{"compound": "Au₂Sn₃(101̄0) surface", "space_group": "R3̄c", "system": "8.4 Å film", "method": "HISS", "remark": "doubtful: it includes the strain energy of another functional's geometry", "surface energy [J/m2]": 0.46}
{"compound": "copper indium selenide", "space_group": "C2", "method": "r2SCAN+D3(BJ)", "volume [Å³/atom]": 23.3, "expt.": "CuInSe2 (I-42d): volume 24.29 Å³/atom (diffraction)"}
{"compound": "Ag₂ZnF₅", "space_group": "Cmcm", "method": "r2SCAN+D3(BJ)", "energy of formation [eV/atom]": -1.65}
{"compound": "SnGe₃STe₃", "space_group": "Pm", "method": "PBEsol", "bulk modulus [GPa]": 42}
{"compound": "niobium monoarsenide", "space_group": "I4₁md", "system": "substitutional Pt on the As site, 1 in 18", "method": "r2SCAN-L", "remark": "doubtful: it includes the strain energy of another functional's geometry", "substitution energy [eV]": 2.36}
{"compound": "Y3Sc2InN6", "space_group": "C2/m", "method": "r2SCAN", "remark": "doubtful", "mean electron mass [m_e]": 0.35}
{"compound": "FeZrBr6", "space_group": "C2/m", "system": "S substituting for Br (site 2 of 2), 1 in 24", "method": "PET-OMat-S (machine-learned potential)", "remark": "doubtful: it includes the strain energy of another functional's geometry", "substitution energy [eV]": 1.25}
{"compound": "ilmenite-type lithium metaniobate", "space_group": "R3̄", "method": "HSE06", "calculated widest gap near the Fermi level [eV]": 5.506, "calculated gap between filled and empty levels [eV]": 5.506, "expt.": "LiNbO3 (R3c): band gap 4.0 eV (approximate)"}
{"compound": "Y₂O₂BrI", "space_group": "P4mm", "method": "HSE06+D3", "remark": "doubtful", "mean electron mass [m_e]": 2.42}
{"compound": "HfSnGe₂O₈(100) surface", "space_group": "Cmmm", "system": "9.7 Å film", "method": "PBEsol", "electron affinity [eV]": 6.92}
{"compound": "α-dilithium oxide", "system": "substitutional Hg on the Li site, 1 in 32", "method": "r2SCAN+D4", "net spin moment of the cell [μB]": 1, "largest spin moment on one atom [μB]": 0.146}
{"compound": "In5Al", "space_group": "Cmmm", "method": "optPBE-vdW", "remark": "doubtful", "density of states within about 0.4 eV of the Fermi level [states/eV per atom]": 0.482}
{"compound": "RuSbP", "space_group": "Pmn21", "system": "(110) surface, 10.6 Å film", "method": "HSEsol", "remark": "doubtful: it includes the strain energy of another functional's geometry", "surface energy [J/m2]": 1.55}
{"compound": "In₅Ga₂P₃As₄", "space_group": "Cm", "system": "neutral vacancy on the In sublattice (site 2 of 5), 42-atom cell", "method": "r2SCANh", "calculated gap between filled and empty levels [eV]": 0.000, "net spin moment of the cell [μB]": 1, "largest spin moment on one atom [μB]": 0.105}
{"compound": "Ti₄Ru₅Ge(101) surface", "space_group": "P4/mmm", "system": "9.0 Å film", "method": "HSE06", "remark": "doubtful: it includes the strain energy of another functional's geometry", "surface energy [J/m2]": 3.07}
{"compound": "CaLaAgTe₃", "space_group": "Cmcm", "method": "HSE06", "calculated band gap [eV]": 1.51}